When a (010)-oriented Zr₂TiN surface (Immm) (8.1-Å-thick slab) is calculated with vdW-DF-C09, the calculated bandgap is 0.00 eV. When a (001)-oriented bct Sn surface (I4/mmm) (11.8-Å-thick slab) is calculated with HSE, the calculated bandgap is 0.00 eV. As measured, bulk Sn (α (gray tin), Fd-3m) has a band gap of 0.0 eV (zero-gap). When a (010)-oriented MnFeGe surface (Pmmn) (3.8-Å-thick slab) is calculated with r²SCAN, the calculated bandgap is 0.00 eV. We ran HSE on ScSn₃ (P6₃/mmc) and found that its calculated bandgap is 0.00 eV. We ran vdW-DF-cx on a (100)-oriented HfVO₄ surface (C2/m) (18.1-Å-thick slab) and found that its calculated bandgap is 0.32 eV. When Zn3CdSSe2Te (Ima2) is calculated with B3LYP, the calculated bandgap is 1.75 eV. We ran HSE on the (11-20) surface of Ga2Al2N3P (R3m) (8.2 Å film) and found that its calculated bandgap is 1.47 eV. We ran HSE on Nb₄ZnSnC₂ (P6̄m2) and found that its calculated bandgap is 0.00 eV. We ran HSE on SrNiSi2 (R3m) and found that its calculated bandgap is 0.00 eV. When a 2D sheet of WSSe (Pmma) (4-layer-thick film) is calculated with HSE12s, the calculated bandgap is 1.49 eV. Experiment gives WSSe (P3m1) an optical gap of 1.89 eV (film, 1 layer, 4 K, reflectance contrast and photoluminescence). We ran HSEsol on the (11-20) surface of YScAsTe (R3m) (4.0 Å film) and found that its calculated bandgap is 0.00 eV. When a thin film exposing the (010) face of Rh₃CuZn₂ (approximately 13 Å thick, {110} in cubic notation) is calculated with HSEsol, the calculated bandgap is 0.00 eV. When a (001)-oriented CrPd₃Au surface (C2/c) (9.0-Å-thick slab) is calculated with HSE (remark: not the ground state), the calculated bandgap is 0.00 eV. When a (110)-oriented MnAu₂Zn surface (Fm3̄m) (8.9-Å-thick slab) is calculated with GGA-PBEsol, the calculated bandgap is 0.00 eV. When CaZnS2 (Pmmn) is calculated with optB88-vdW+U, the calculated bandgap is 2.36 eV. When CoCu₃Al₄ (P4/mmm) is calculated with r2SCAN+rVV10, the calculated bandgap is 0.00 eV. When K₃H₂F (P3̄m1) is calculated with HSE, the calculated bandgap is 4.63 eV. When the (100) surface of MnFe2Ni3 (C2/m) (11.1 Å film) is calculated with SOGGA, the calculated bandgap is 0.00 eV. We ran GGA-PBEsol on the (100) surface of BaZrIr (P4/nmm) (14.0 Å film) and found that its calculated bandgap is 0.00 eV. When LaPtGe₂ (Cmcm) is calculated with r2SCAN+SOC, the calculated bandgap is 0.00 eV. When Ag₂GeSeTe₂ (Cmc2₁) is calculated with HSE, the calculated bandgap is 0.67 eV. When Ca₂MgS₃ (P3̄m1) is calculated with HISS, the calculated bandgap is 4.08 eV. When RbNaTlBi (R3m) is calculated with HSE, the calculated bandgap is 0.71 eV. When the (001) surface of Nb4SbSe8 (F-43m) (10.6 Å film) is calculated with HISS, the calculated bandgap is 0.00 eV.